Simulation summary

According to GGA-PBEsol, BaHgF4 (R-3m) has a cell length a of 4.189 Å, a lattice parameter c of 19.98 Å, a ρ of 6.790 g/cm3, an average distance from each atom to its closest neighbor of 2.446 Å, a minimum distance from Hg to its nearest neighbors of 2.348 Å and a maximum first-shell bond length around mercury of 2.510 Å.
At the r²SCAN level, MoReS3Te (P3m1) shows a density of states within about 0.2 eV of the Fermi energy of 0.445 states/eV per atom.
At the r²SCAN level, InGa3O6 (Cm) (-3% biaxial strain in the (010) plane, other dimensions held) (remark: doubtful) shows a m_h* (harmonic average over directions) of 1.333 m_0.
At the revPBE level, NaYGe2O6 (P4/mmm) (at 8 GPa) shows an electron band mass of 0.24 m_0.
According to MACE-MPA-0+D3(BJ) (machine-learned potential), Sc4AlN5 (R-3m) (+3% biaxial strain in the (0001) plane) has an E_strain of 29.76 meV atom⁻¹ and a ⟨σ_∥⟩ (tension positive) of 14.10 GPa.
According to rev-vdW-DF2, PbSnS2 (P21/m) (remark: doubtful) has an average distance from each atom to its closest neighbor of 2.711 Å.
At the PET-MAD-S 1.6 (machine-learned potential) level, TiCuAl4 (Cmme) shows a lowest Γ-point phonon frequency excluding acoustic modes (imaginary reported as negative) of 55.47 cm-1.
At the PET-OMAD-S (machine-learned potential) level, rock-salt HfC (Fm-3m) (+2% biaxial strain in the (001) plane) shows a lowest Γ-point phonon frequency excluding acoustic modes (imaginary reported as negative) of 331.2 cm-1.
According to GGA-PBE, In10GaSn (C2) has a minimum distance from Ga to its nearest neighbors of 3.294 Å and a maximum first-shell bond length around gallium of 3.380 Å.
At the GGA-PBE level, rocksalt neodymium monosulfide (under biaxial strain of +2% in the (001) plane, other dimensions fixed) shows an average distance from each atom to its closest neighbor of 2.892 Å, a minimum distance from S to its nearest neighbors of 2.892 Å and a maximum first-shell bond length around sulfur of 2.949 Å.
According to GGA-PBE, TiMoC (P3m1) (biaxially strained by -1.2% in the (10-10) plane) has a lattice parameter c of 4.762 Å, a ρ of 6.916 g/cm3, an average distance from each atom to its closest neighbor of 2.106 Å, a minimum distance from C to its nearest neighbors of 2.102 Å, a maximum first-shell bond length around carbon of 2.129 Å and an out-of-plane strain ε_⊥ for the (10-10) orientation of 1.097 %.
According to GGA-PBE, Au2PbPSb (Amm2) (lattice parameters set to Au2GePSb values) has a density of states within about 0.2 eV of the Fermi energy of 0.265 states/eV per atom.
According to GGA-PBEsol, YGa2 (P6/mmm) (-3% uniaxial strain parallel to [0001]) has a density of states within about 0.2 eV of the Fermi energy of 0.498 states/eV per atom and a mean carrier speed at the Fermi energy of 5.705 10⁵ m/s.
According to GGA-PBEsol, CdMg3O4 (P-4m2) has an electron band mass of 0.30 m_0.
At the GGA-PBEsol level, Ti5VO10 (Amm2) (biaxially strained by +3% in the (001) plane) shows a maximum first-shell bond length around vanadium of 2.137 Å and an out-of-plane strain ε_⊥ for the (001) orientation of -4.475 %.
At the LDA level, manganese phosphorus trisulfide (C2/m) (under biaxial strain of +3% in the (001) plane, other dimensions fixed) shows a maximum local spin moment of 4.223 μ_B. In experiments on unstrained MnPS3 (monoclinic layered, antiferromagnetic, C2/m), the ordered moment is 4.43 μB (for Mn, neutron powder diffraction).